r2SCANh predicts that NbTi3Zr2CsO13 (space group P-1) has a calculated Eg of 4.55 eV.

r2SCAN+rVV10 predicts that W3O13P2 (space group Amm2) has an enthalpy of formation of -2.31 eV atom⁻¹.

r2SCAN gives spinel Cd2SiO4 a bulk modulus of 176 GPa. As measured, Cd2SiO4 (Fddd) has a bulk modulus of 119.5 GPa (by diffraction, on a single crystal).

r2SCAN predicts that Tc2MoC2 (space group P-6m2) has a magnetic moment of 0.00 μB per atom.

r2SCAN gives the Hf3YKCN4(21-30) surface (space group P63mc) a surface energy of 2.16 J m⁻².

Meep, on r2SCAN+rVV10 with the gap of HSE06 gives SiSe (space group Cmc21) a WGP extinction ratio at λ = 365 nm of 5.6 dB and a TM transmittance of the wire grid at 365 nm of 87 %.

r2SCAN+rVV10 gives GaCoTaLi (space group F-43m) an enthalpy of formation of -0.28 eV atom⁻¹.

HSE06+D3 predicts that Si6Sb3As (space group R3m) has a magnetic moment of 0.00 μB per atom.

vdW-DF-cx predicts that ReTe2 (space group P-1) has an enthalpy of formation of -0.06 eV atom⁻¹.

HSE06 predicts that Be2MgCl6 (space group I-42d) has a V/N of 24.9 Å³ per atom.

r2SCAN gives TmTa5B12 (space group P2/m) a V/N of 9.4 Å³ per atom.

r2SCAN+rVV10 gives the BeI2(120) surface (space group Ibam) a surface energy of 0.12 J m⁻².

r2SCAN predicts that the CuPt-ordered Ga2AsP(01-15) surface (remark: may be polar) has a surface energy of 1.05 J m⁻².

r2SCAN+U predicts that Mo2O3 (space group P-31c) has a magnetic moment of 0.00 μB per atom.

r2SCAN predicts that the AlGa2Li(311) surface (space group P4/mmm) has a surface energy of 0.78 J m⁻².

r2SCAN predicts that the BeZn2O3(100) surface (space group Cmc21) has a surface energy of 1.24 J m⁻².

r2SCAN predicts that HgIrRu3Sb9Te3 (space group R3) (temperature: 300) has a lattice thermal conductivity along the c axis at 300 K (BTE, r2SCAN) of 5.70 W m⁻¹ K⁻¹.

r2SCAN predicts that V2CaSrO6 (space group Pmn21) has a theoretical density of 4.90 g/cc, a decomposition energy (negative if stable) of 18 meV per atom, an atomization energy per atom of 6.04 eV atom⁻¹ and a DOS at the Fermi level of 0.28 per eV per atom.

HSE06+D3 gives Sb2OSeS (space group C2/m) a calculated direct gap Eg^dir of 1.59 eV, a calculated energy gap including spin-orbit interaction of 1.48 eV, a theoretical density of 5.73 g/cc and a decomposition energy (negative if stable) of 12 meV per atom.

r2SCAN predicts that NbZr7N8 (space group Fm-3m) has a bulk modulus of 269 GPa.

r2SCAN gives Ni3AlTe2 (space group P63/mmc) a bulk resistivity at room temperature of 23.4 uOhm cm.

r2SCAN gives MoTi2C3 (space group P63/mmc) a magnetic moment of 0.00 μB per atom.

r2SCANh gives monoclinic Ti2La2O7 a calculated Eg of 4.22 eV. Measurements on it find a band gap of 3.8 eV (monoclinic perovskite).

r2SCAN+U, with HSE06's ε∞ gives TiCu2Gd2La2O10 (space group P21/c) a highest zone-centre phonon wavenumber with the longitudinal-optical (LO) correction of 756 cm-1 and a largest principal refractive index of 2.26.